With optB86b-vdW, we obtain for trigonal Ge2SbAlTe5 (space group P3m1) (+1% (0001) biaxial strain) a calculated band-gap energy of 0.00 eV.

Calculations on monoclinic Cd4SSe2Te (space group Cm) (ε_[010] = -1%, uniaxial) with AM05 yield a calculated band-gap energy of 0.44 eV.

Experiment gives GaAl2N3 (alloy, P63mc) a band gap of 4.87 eV (film, optical transmittance and reflectance). Calculations on monoclinic GaAl2N3 (space group Cm) (-0.75% (010) biaxial strain) with LDA yield a calculated band-gap energy of 3.46 eV.

In experiments on PtSi (B31, Pnma), the band gap is 0 eV (a metal, no gap). Calculations on tetragonal PtSi (space group P4/nmm) with MS2 yield a calculated band-gap energy of 0.00 eV.

With PBE0, we obtain for YSc2AlN4 (space group Cm) (+1.5% biaxial strain in the (100) plane) a calculated band-gap energy of 2.13 eV.

Calculations on trigonal NiZnInBi (space group P3m1) (+0.5% (0001) biaxial strain) with PBEsol yield a calculated band-gap energy of 0.00 eV.

In experiments on GeSb4Te7 (amorphous), the optical gap is 0.5 eV (film, optical transmission). Calculations on trigonal GeSb4Te7 with rev-vdW-DF2 (remark: doubtful: the gap is so narrow that the bands may be crossed or inverted) yield a calculated band-gap energy of 0.11 eV.

Calculations on monoclinic PbCdSe2 (space group Cm) (lattice fixed to that of PbZnSe2) with HSE06@PBE yield a calculated band-gap energy of 0.45 eV.

Calculations on tetragonal Au4MnO4 (space group I-42m) (under uniaxial strain of +1.5% in the [001] direction, other dimensions fixed) with PBE yield a calculated band-gap energy of 0.00 eV.

Calculations on monoclinic CdSn5O6 (space group Cm) with HSE06+D3(BJ) yield a calculated band-gap energy of 1.00 eV.

With PBE, we obtain for In4AlN4As (space group Imm2) a calculated band-gap energy of 0.00 eV.

In experiments on PbS0.5Se0.5 (alloy, Fm-3m), the band gap is 0.33 eV (300 K). Calculations on rhombohedral Pb2SSe (space group R-3m) with GW (G0W0 from PBE) yield a calculated band-gap energy of 0.63 eV.

With HSE06@PBE, we obtain for hexagonal LuGaO3 (space group P63/mmc) (-0.8% (11-20) biaxial strain) a calculated band-gap energy of 4.20 eV.

Calculations on monoclinic SnGe7Pb4 (space group Cm) with HSE06 yield a calculated band-gap energy of 0.00 eV.

Calculations on VSnS2Se2 (space group P3m1) (+2.25% biaxial strain in the (0001) plane, other dimensions held) with PBE+D3(BJ) yield a calculated band-gap energy of 0.00 eV.

With PBE, we obtain for SnF2 (space group P41212) (-1.6% uniaxial strain along [100]) a calculated band-gap energy of 3.31 eV.

As measured, unstrained PdSb2 (Pa-3) has a band gap of 0 eV (a metal, no gap). With PBEsol, we obtain for monoclinic PdSb2 (space group C2/c) (-1.2% (001) biaxial strain) a calculated band-gap energy of 0.00 eV.

Calculations on monoclinic HfZrSn2S8 (space group Pm) (-1% (001) biaxial strain) with HSE06+D3(BJ)-ATM yield a calculated band-gap energy of 1.61 eV.

Calculations on MnFePtNi (space group Pmmm) (+3% biaxial strain in the (010) plane) with WC (remark: not the ground state) yield a calculated band-gap energy of 0.00 eV.

Calculations on cubic TiGeO4 (space group F-43m) with LDA yield a calculated band-gap energy of 4.32 eV.

With PBE, we obtain for orthorhombic ZrSi3C2Ge2 (space group Amm2) a calculated band-gap energy of 0.00 eV.

With r2SCAN, we obtain for trigonal W3Nb3Al2C4 (space group P3m1) (lattice fixed to that of Ti3Nb3Al2C4) a calculated band-gap energy of 0.00 eV.

With r2SCAN, we obtain for calcite-type TiBO3 a calculated band-gap energy of 0.00 eV.

Calculations on trigonal Ge3SSeTe (space group P3m1) with PBEsol yield a calculated band-gap energy of 0.36 eV.

With HSE06@PBE, we obtain for a two-dimensional crystal of Mo2SSe3 (both in-plane lattice constants changed by +1.5%) a calculated band-gap energy of 2.01 eV.

With HSE06, we obtain for triclinic LiMnO2 (space group P-1) a calculated band-gap energy of 3.63 eV.

Calculations on α-quartz BeF2 (+0.75% [11-20]/[0001] shear strain) with PBE yield a calculated band-gap energy of 8.22 eV.

Calculations on Ti6TaVC4 (space group Cm) (at 9 GPa) with PBEsol yield a calculated band-gap energy of 0.00 eV.

With GW (G0W0 from PBEsol), we obtain for trigonal GaAlN2 (space group P3m1) (ε_[11-20] = +2%, uniaxial) a calculated band-gap energy of 4.17 eV.

With HSE06, we obtain for tetragonal TaCrN2 (space group P4/mmm) a calculated band-gap energy of 0.00 eV.

Calculations on trigonal Ru5Mo (space group P-3m1) with PBE yield a calculated band-gap energy of 0.00 eV.

Calculations on orthorhombic Fe3Ni2 (space group Immm) with r2SCAN yield a calculated band-gap energy of 0.00 eV.